r²SCAN predicts that Sc<sub>6</sub>TeSe (Amm2, #38) (+3% biaxial strain in the (001) plane, other dimensions held) (remark: doubtful: the average over energy may be far from the value at the Fermi level itself, and can even change the other way) has a density of electronic states g(E) within roughly 0.2 eV on either side of the Fermi level of 1.151 states/eV per atom. PET-MAD-S 1.6 (machine-learned potential) gives TaCuF<sub>6</sub> (P4<sub>2</sub>/mcm, #132) a formation energy of -2.91 eV atom⁻¹. HSE predicts that FeSc<sub>3</sub>O<sub>6</sub> (Cmc2<sub>1</sub>, #36) (remark: not the ground state) has a magnetic moment of 0.50 Bohr magnetons per atom. PET-OMAD-S (machine-learned potential) gives MgNbCu4 (F-43m) a longitudinal wave velocity of the polycrystalline aggregate of 5.164 km/s, a transverse sound velocity v<sub>t</sub> of the polycrystalline aggregate of 2.731 km/s and a Debye temperature (elastic) of 382.4 K. r²SCAN predicts that Bi<sub>2</sub>AlGa (Pmm2, #25) (on the lattice of GaAlSb2) has an avg. NN distance r<sub>NN</sub> of 2.667 Å and an average distance from the Bi site to its 4 nearest neighbors of 2.668 Å. PET-MAD-S 1.6 (machine-learned potential) gives Al2Nb2C3 (C2/m) (remark: without LO-TO splitting) a maximum zone-center phonon frequency (no LO-TO splitting) of 744 cm^-1. MACE-MPA-0 (machine-learned potential) predicts that PdRh<sub>4</sub>Sc<sub>5</sub> (P4/mmm, #123) (remark: without LO-TO splitting) has a maximum zone-center phonon frequency (no LO-TO splitting) of 261 cm^-1. GGA-PBEsol predicts that PtCoCu6 (P4/mmm) (+1.6% biaxial strain in the (001) plane) has a cell volume per atom of 11.8 Å³ per atom. r²SCAN gives ZnS (P6<sub>3</sub>mc, #186) a cell volume per atom of 19.6 Å³ per atom. Experimentally, it has a volume of 19.78 Å³/atom (16-layer polytype, diffraction). r2SCAN+rVV10 gives HfWS<sub>2</sub>Te<sub>2</sub> (P-3m1, #164) (at 4.5 GPa) a density of electronic states g(E) within roughly 0.4 eV on either side of the Fermi level of 0.419 states/eV per atom. r2SCAN+SOC gives MnBa<sub>2</sub>B<sub>2</sub>O<sub>6</sub> (C2/m, #12) (spins ferromagnetic) a magnetic moment of 0.45 Bohr magnetons per atom. r²SCAN gives GaAl<sub>3</sub>Pt<sub>10</sub>Y<sub>2</sub> (Amm2, #38) a density of electronic states g(E) within roughly 0.4 eV on either side of the Fermi level of 0.227 states/eV per atom. HSE predicts that Hg<sub>2</sub>Sn<sub>4</sub>S<sub>3</sub>Te<sub>3</sub> (Pm, #6) has a cell volume per atom of 29.8 Å³ per atom. r²SCAN gives PbAuSeF (P4/nmm, #129) (on the lattice of AgPbSeF) a Debye temperature (elastic) of 172.6 K. LAK predicts that La4PTe2Se (P2/m) (on the lattice of La4PTe2S) has a density of electronic states g(E) within roughly 0.2 eV on either side of the Fermi level of 0.423 states/eV per atom. mTASK predicts that Ga<sub>2</sub>ZnCu<sub>9</sub> (P4/mmm, #123) has a calculated E<sub>gap</sub> of 0.00 eV. r²SCAN predicts that CuVO3 (Im-3) has an a of 7.213 Å, a calculated density of 5.752 g/cc, an avg. NN distance r<sub>NN</sub> of 1.941 Å, a shortest Cu–neighbor distance in the first coordination shell of 1.955 Å and a longest Cu–neighbour distance in the first coordination sphere of 2.555 Å. In experiments on it, a = 7.248 Å (polycrystal). MACE-MPA-0+D3(BJ) (machine-learned potential) gives Sn<sub>3</sub>S<sub>2</sub>Se<sub>4</sub> (P3m1, #156) a min. optical phonon freq. at Γ (imag. as negative) of 18.45 cm^-1. GGA-PBEsol predicts that MoTi<sub>4</sub> (R-3m, #166) has a compression modulus of 136 GPa. GGA-PBEsol gives In<sub>5</sub>BAs<sub>6</sub> (Pm, #6) (+2% biaxial strain in the (001) plane) a spectral reflectance at 589 nm of 40.59 %, a refractive index at 589 nm of 3.937, a k at 589 nm of 1.461, a refractive index at 193 nm of 0.974 and a k at 193 nm of 2.316. r²SCAN predicts that GaFeMn<sub>6</sub>O<sub>2</sub> (Fm-3m, #225) has a formation energy of -0.56 eV atom⁻¹. PBE+U gives Pb<sub>2</sub>Eu<sub>5</sub>P<sub>6</sub> (Pbam, #55) a cell volume per atom of 27.1 Å³ per atom. GGA-PBEsol predicts that MnTlAgTe<sub>2</sub> (F222, #22) (at 1.5 GPa) has a cell volume per atom of 25.6 Å³ per atom. PBEsol+SOC gives CdCoMn<sub>2</sub> (F-43m, #216) (remark: not the ground state) a density of electronic states g(E) within roughly 0.2 eV on either side of the Fermi level of 0.985 states/eV per atom, a maximum local spin moment of 3.252 Bohr magnetons and a maximum absolute site-resolved orbital moment m<sub>orb</sub> of 0.063 Bohr magnetons. TM predicts that BaCrO4 (I41/a) (-1.5% uniaxial strain along [100], other dimensions held) has a calculated E<sub>gap</sub> of 2.57 eV. When unstrained BaCrO4 (Pnma) is measured, the band gap is 2.63 eV (powder, UV-visible diffuse reflectance). r²SCAN predicts that AlTi<sub>5</sub>ZrSb<sub>2</sub> (Amm2, #38) has a cell volume per atom of 19.1 Å³ per atom. HSE gives NbInO<sub>4</sub> (P2/c, #13) a calculated E<sub>gap</sub> of 4.87 eV. PBEsol+DMFT predicts that CuRh<sub>5</sub>Os<sub>2</sub> (I4/mmm, #139) has a calculated E<sub>gap</sub> of 0.00 eV. DFT-LDA gives Au<sub>3</sub>Mn<sub>2</sub> (I4/mmm, #139) (+1% biaxial strain in the (001) plane) a density of electronic states g(E) within roughly 0.2 eV on either side of the Fermi level of 0.496 states/eV per atom, a DOS spin polarization near E<sub>F</sub> of -33.41 %, a maximum local spin moment of 3.580 Bohr magnetons, a strain energy of 1.381 meV atom⁻¹ and an average in-plane stress (tensile positive) of 1.611 GPa. SevenNet-0+D3(BJ) (machine-learned potential) gives Zn<sub>2</sub>Hg<sub>3</sub>Mg<sub>2</sub>Te<sub>7</sub> (R3m, #160) a VRH shear modulus G of 9.47 GPa, a VRH Young's modulus of 26.39 GPa, a C<sub>11</sub> of 55.22 GPa, a C<sub>12</sub> of 34.41 GPa, a C<sub>13</sub> of 32.17 GPa and a C<sub>33</sub> of 64.87 GPa. DFT-LDA predicts that TiSc<sub>2</sub>SbO<sub>6</sub> (R3, #146) has a magnetic moment of 0.09 Bohr magnetons per atom. r²SCAN predicts that CuAuK<sub>2</sub>Se<sub>2</sub> (C2/m, #12) (-1.5% biaxial strain in the (010) plane) has a strain energy of 2.867 meV atom⁻¹ and an average in-plane stress (tensile positive) of -0.951 GPa.